DFT (PBEsol) run on wurtzite SiC, under biaxial strain of +1.6% in the (11-20) plane (remark: without LO-TO splitting) finished: top optical phonon = 794 cm-1; vs experimental value: unstrained SiC (3-layer polytype, F-43m): highest zone-centre phonon = 795 cm⁻¹ (Raman)
PET-OMAD-S (machine-learned potential) run on Rh5Pt (P4/mmm), constrained to the Pd5Pt lattice (remark: without LO-TO splitting) finished: top optical phonon = 192 cm-1
DFT (LDA) run on Pb2CuS3 (Immm) (remark: without LO-TO splitting) finished: top optical phonon = 338 cm-1
PET-OMat-S (machine-learned potential) run on NbNi (P2_1/m) (remark: without LO-TO splitting) finished: top optical phonon = 246 cm-1